At the r2SCAN level, skutterudite EuFe4P12 shows a highest mode slope of 4.4 cm-1/GPa, a highest mode Gruneisen parameter of 1.63, a least Gruneisen parameter of modes from 50 cm-1 of 0.33 and a bulk modulus of 157 GPa. According to r2SCAN, SnTa3S6 [P63/mcm] has a highest mode slope of 2.7 cm-1/GPa, a highest mode Gruneisen parameter of 0.48, a least Gruneisen parameter of modes from 50 cm-1 of 0.2 and a bulk modulus of 67 GPa. At the r²SCAN+U level, BaNi2(PO4)2 [R-3] shows a highest mode slope of 6.6 cm-1/GPa, a highest mode Gruneisen parameter of 0.40, a least Gruneisen parameter of modes from 50 cm-1 of 0.0 and a bulk modulus of 71 GPa. In experiments on Ti5Si3 (P63/mcm), the bulk modulus is 140 GPa (single crystal, Hill average of elastic constants measured by resonance). According to r2SCAN, hexagonal Ti5Si3 has a highest mode slope of 4.8 cm-1/GPa, a highest mode Gruneisen parameter of 1.57, a least Gruneisen parameter of modes from 50 cm-1 of -0.1 and a bulk modulus of 147 GPa. At the r2SCAN level, ZnWN2 [P63mc] shows a highest mode slope of 4.8 cm-1/GPa, a highest mode Gruneisen parameter of 1.48, a least Gruneisen parameter of modes from 50 cm-1 of -3.4 and a bulk modulus of 268 GPa. According to r2SCAN, YCu2Si2 [I4/mmm] has a highest mode slope of 5.9 cm-1/GPa, a highest mode Gruneisen parameter of 1.66, a least Gruneisen parameter of modes from 50 cm-1 of 1.6 and a bulk modulus of 125 GPa. According to r2SCAN, half-Heusler TiPtGe [F-43m] has a highest mode slope of 3.0 cm-1/GPa, a highest mode Gruneisen parameter of 2.01, a least Gruneisen parameter of modes from 50 cm-1 of 1.95 and a bulk modulus of 167 GPa. According to r2SCAN, Heusler Fe2VSn has a highest mode slope of 2.7 cm-1/GPa, a highest mode Gruneisen parameter of 1.73, a least Gruneisen parameter of modes from 50 cm-1 of 1.73 and a bulk modulus of 149 GPa. At the r2SCAN level, PrMn2Si2 [I4/mmm] shows a highest mode slope of 6.2 cm-1/GPa, a highest mode Gruneisen parameter of 1.63, a least Gruneisen parameter of modes from 50 cm-1 of 1.1 and a bulk modulus of 90 GPa. At the r2SCAN level, Pt3Bi2Se2 [I213] shows a highest mode slope of 1.9 cm-1/GPa, a highest mode Gruneisen parameter of 0.67, a least Gruneisen parameter of modes from 50 cm-1 of 0.2 and a bulk modulus of 78 GPa. According to r2SCAN, Mg5Pd10Si16 [F-43m] has a highest mode slope of 7.8 cm-1/GPa, a highest mode Gruneisen parameter of 1.99, a least Gruneisen parameter of modes from 50 cm-1 of 0.3 and a bulk modulus of 124 GPa. According to r2SCAN, Y2ScSbO7 [Imma] has a highest mode slope of 5.1 cm-1/GPa, a highest mode Gruneisen parameter of 1.12, a least Gruneisen parameter of modes from 50 cm-1 of 0.3 and a bulk modulus of 179 GPa. According to r2SCAN, BiTa7O19 [P-6c2] has a highest mode slope of 4.5 cm-1/GPa, a highest mode Gruneisen parameter of 0.92, a least Gruneisen parameter of modes from 50 cm-1 of -2.11 and a bulk modulus of 200 GPa. At the r2SCAN level, AuSbO3 [C2/m] shows a highest mode slope of 8.1 cm-1/GPa, a highest mode Gruneisen parameter of 0.84, a least Gruneisen parameter of modes from 50 cm-1 of -1.4 and a bulk modulus of 73 GPa. At the r2SCAN level, NbGe2 [P6222] shows a highest mode slope of 2.8 cm-1/GPa, a highest mode Gruneisen parameter of 1.65, a least Gruneisen parameter of modes from 50 cm-1 of 0.7 and a bulk modulus of 153 GPa. According to r²SCAN+rVV10, In2TeSe2 [I41md] has a highest mode slope of 8.2 cm-1/GPa, a highest mode Gruneisen parameter of 0.63, a least Gruneisen parameter of modes from 50 cm-1 of -0.2 and a bulk modulus of 18 GPa. At the r²SCAN+U level, NiPtF6 [R-3] shows a highest mode slope of 2.9 cm-1/GPa, a highest mode Gruneisen parameter of 0.22, a least Gruneisen parameter of modes from 50 cm-1 of 0.2 and a bulk modulus of 47 GPa. At the r2SCAN level, YNi2Ge2 [I4/mmm] shows a highest mode slope of 3.5 cm-1/GPa, a highest mode Gruneisen parameter of 1.71, a least Gruneisen parameter of modes from 50 cm-1 of 1.58 and a bulk modulus of 129 GPa. According to r2SCAN, Ba(O2)3 [C2/c] has a highest mode slope of -4.5 cm-1/GPa, a highest mode Gruneisen parameter of -0.08 and a bulk modulus of 24 GPa. In experiments on C (diamond, Fd-3m), the bulk modulus is 443 GPa. At the r²SCAN+rVV10 level, rhombohedral graphite (C) [R-3m] shows a highest mode slope of 6.7 cm-1/GPa, a highest mode Gruneisen parameter of 0.16, a least Gruneisen parameter of modes from 50 cm-1 of -0.05 and a bulk modulus of 38 GPa. At the r2SCAN level, ordered ZnSe0.75S0.25 [R3m] shows a highest mode slope of 5.8 cm-1/GPa, a highest mode Gruneisen parameter of 1.24, a least Gruneisen parameter of modes from 50 cm-1 of -1.0 and a bulk modulus of 68 GPa. At the r²SCAN+rVV10 level, 1T-CrSe2 shows a highest mode slope of 6.2 cm-1/GPa, a highest mode Gruneisen parameter of 1.11, a least Gruneisen parameter of modes from 50 cm-1 of 0.7 and a bulk modulus of 46 GPa. According to r2SCAN, Cu3Au-type PdCu3 has a highest mode slope of 3.5 cm-1/GPa, a highest mode Gruneisen parameter of 2.41, a least Gruneisen parameter of modes from 50 cm-1 of 2.1 and a bulk modulus of 169 GPa. At the r2SCAN level, Ni3B [Pnma] shows a highest mode slope of 3.6 cm-1/GPa, a highest mode Gruneisen parameter of 1.36, a least Gruneisen parameter of modes from 50 cm-1 of 1.3 and a bulk modulus of 250 GPa.